Benchmark for KAs4O6Br (P6/mmm)

Lattice constant c
- calculated, r²SCAN: 9.009 Å
- calculated, HSE: 9.222 Å
- calculated, GGA-PBE: 9.314 Å
- lab: 8.97 Å (diffraction)
- lab: 8.955 Å (diffraction)

Lattice constant a
- calculated, GGA-PBE: 5.35 Å
- calculated, r²SCAN: 5.267 Å
- calculated, HSE: 5.263 Å
- lab: 5.257 Å (X-ray diffraction)
- lab: 5.26 Å (diffraction)

Volume
- calculated, MS2: 18.24 Å³/atom
- calculated, PET-MAD-S 1.6 (machine-learned potential): 18.1 Å³/atom
- calculated, r2SCAN+rVV10: 17.53 Å³/atom
- calculated, GGA-PBE: 19.19 Å³/atom
- calculated, rev-vdW-DF2: 18.06 Å³/atom
- calculated, r²SCAN: 18.07 Å³/atom
- calculated, GGA-PBEsol: 18.02 Å³/atom
- calculated, vdW-DF-cx: 17.87 Å³/atom
- calculated, SevenNet-l3i5 (machine-learned potential): 19.11 Å³/atom
- calculated, DFT-LDA: 16.94 Å³/atom
- calculated, HSE: 18.49 Å³/atom
- calculated, PET-OMat-S (machine-learned potential): 19.32 Å³/atom
- calculated, vdW-DF3-opt2: 17.87 Å³/atom
- calculated, PET-OMAD-S (machine-learned potential): 18.26 Å³/atom
- lab: 17.91 Å³/atom (diffraction)
- lab: 17.86 Å³/atom (diffraction)